Calculated properties

Q: What does r²SCAN+rVV10 give for a sheet of Bi2S2Te (R-3m) (1 layer)?
A: The formation energy is -0.3 eV/atom.

Task: estimate the MACE-MPA-0 (machine-learned potential) result for Au3 Ga1 In1 Sb1 (P2₁/m, No. 11).
Answer: bulk modulus 70 GPa

Task: estimate the DFT-HSE06 result for Cd on the In site (site 1 of 2) in Al3 Ga1 In4 Sb8 (R3m, No. 160) (1 in 8) (remark: doubtful: it includes the strain energy of another functional's geometry).
Answer: substitution energy 0.7 eV

Task: estimate the SG4 result for Sb substituting for Ge in GeAs2Te4 (R-3m) (1 in 4).
Answer: computed gap between filled and empty levels 0.000 eV

Q: What does DFT (LDA) give for Bi3 O4 S8 Sc5 (Imm2, No. 44) (remark: doubtful: it includes the strain energy of another functional's geometry)?
A: The energy of mixing from Bi2OS2 and Sc2OS2 in the P4/nmm structure is 71.06 meV/atom.

Task: estimate the DFT-HSE06 result for a neutral Cu interstitial in SrCuCrS3 (P21/m) (24-atom cell).
Answer: computed gap between filled and empty levels 0.492 eV, net spin moment of the cell 13 μB and largest spin moment on one atom 3.542 μB

Task: estimate the LAK result for Sn on the Cr site in C15 NbCr₂ (1 in 16) (remark: doubtful: it includes the strain energy of another functional's geometry).
Answer: substitution energy -0.2 eV

Task: estimate the DFT-r2SCAN result for Cd on the Ga site in Ga1 La2 Ni2 (C2/c, No. 15) (1 in 6).
Answer: substitution energy 0.9 eV

Q: What does DFT-HSE06 give for a (101)-oriented surface of tricalcium aluminate (Ca₃Al₂O₆) (I4/mmm, No. 139) (3.6 Å film)?
A: The ionization energy is 6.5 eV.

Q: What does MS-B86bl give for CsRbAg6Se4 (Cm)?
A: The hole mass (harmonic mean over directions) is 0.532 m_e.

Task: estimate the DFT-HSE06 result for a (010)-oriented surface of Co5 Ir1 Sc6 (Cmmm, No. 65) (19.7 Å film).
Answer: computed band gap 0.0 eV

Q: What does DFT-r2SCAN give for copper zinc germanium selenide (Cu₂ZnGeSe₄) (Fmm2, No. 42)?
A: The volume is 22 Å³/atom.
Experiment gives Cu2ZnGeSe4 (I-42m) a volume of 21.73 Å³/atom (diffraction).